{"compound": "GGG garnet(110) slab", "method": "r2SCAN", "E_surf [J m⁻²]": 1.9}
{"compound": "Mg3Ag4", "space_group": "R-3", "method": "r2SCAN", "ρ_calc [g/cm3]": 6.70, "energy relative to competing phases [meV per atom]": 12, "E_coh [eV atom⁻¹]": 2.55, "D(E_F) [per eV per atom]": 0.26}
{"compound": "strontium metagermanate", "space_group": "Pm-3m", "method": "HSEsol", "calculated bandgap energy [eV]": 2.4, "experiment": "band gap 2.7 eV (cubic perovskite)"}
{"compound": "Zr3Tc2Tl", "space_group": "P-3m1", "method": "r2SCAN", "bulk modulus K [GPa]": 149}